Au3Cd5 (I4/mcm): calculated and measured properties

Volume: lab: 19.25 Å³/atom (diffraction) | calculated: r²SCAN+rVV10 19.37 Å³/atom; DFT-r2SCAN 19.78 Å³/atom